Compound	Symmetry	Case	Method	Remark	Result	observed
Sc2PCl3	P4/mmm	-	DFT (PBE)	-	enthalpy of formation -1.60 eV atom⁻¹	-
CrB-type CaSi	-	-	DFT (PBE)	-	lowest optical phonon frequency at Γ (imaginary shown as negative) 144.5 cm^-1	-
RhO2	-	sheet, -1% biaxial strain in its plane	PET-OMat-S (machine-learned potential)	-	ΔE vs. the undeformed cell 2.423 meV atom⁻¹; mean in-plane 2D stress (positive = tensile) -1.396 N/m	-
HfSTe	-	two-dimensional crystal	DFT (PBE)	-	unit-cell edge length a 3.716 Å; average nearest-neighbor distance 2.680 Å; thickness t measured between outermost atomic centres 3.381 Å; minimum first-shell distance around Hf 2.555 Å; d_max from Hf to its first coordination shell 2.555 Å	-
Rh3ZrB2	P6/mmm	-	SevenNet-l3i5 (machine-learned potential)	-	enthalpy of formation -0.60 eV atom⁻¹	-
TiSiO4	I-4	-	optB88-vdW	doubtful: it relaxed to a cell whose proportions differ from the given one's by over 8%	incompressibility 13 GPa	-
ordered Hf0.5Ti0.5Cl4	P2	+3% strain applied along the [001] axis	PBE+D3(BJ)	-	ΔE vs. the undeformed cell 0.830 meV atom⁻¹; uniaxial stress σ (positive in tension) 0.321 GPa	-
NdFe3B4	Pm	-	MACE-MPA-0 (machine-learned potential)	-	volume 10.7 Å3/atom	-
K2Na2OI2	I4/mmm	+3.6% biaxial strain in the (001) plane, other dimensions held	HSE06@PBE	-	calculated min. direct gap 2.927 eV	-
ZnCdSSe	P3m1	biaxial ε_∥ = +2.4%, (0001) plane	Stillinger-Weber (force field)	without LO-TO splitting	maximum zone-center phonon frequency (no LO-TO splitting) 416 cm^-1	-
ZnGaInO4	R3m	-	r2SCAN+rVV10	doubtful	hole effective mass (harmonic mean over directions) 1.199 m0	-
ordered Si1.5Ge1.5N4	C2	-	DFT (PBEsol)	-	enthalpy of formation -0.66 eV atom⁻¹	-
TiSnPb2O6	P4mm	-	r2SCAN meta-GGA	doubtful: it includes the strain energy of another functional's geometry	enthalpy of formation -2.10 eV atom⁻¹	-
MgO	Fm-3m	at 5 GPa	DFT (PBEsol)	-	unit-cell edge length a 4.169 Å; crystal density 3.694 g/cm^3; average nearest-neighbor distance 2.085 Å; minimum first-shell distance around Mg 2.085 Å; d_max from Mg to its first coordination shell 2.085 Å; relative change in volume ΔV/V_0 -2.856 %	MgO (Fm-3m) at ambient pressure: a = 4.21 Å (powder, X-ray diffraction); MgO (periclase, cubic, Fm-3m) at ambient pressure: density 3.6 g/cm³
Bi2O3	Fd-3m	-	DFT-LDA	-	calculated VBM–CBM gap 2.21 eV	Bi2O3 (P21/c): band gap 2.8 eV (approximate)
brookite TiO2	-	shear strain of +5.4% between the [010] and [001] directions	SevenNet-l3i5+D3(BJ) (machine-learned potential)	-	ΔE vs. the undeformed cell 6.898 meV atom⁻¹; shear stress τ 3.772 GPa	-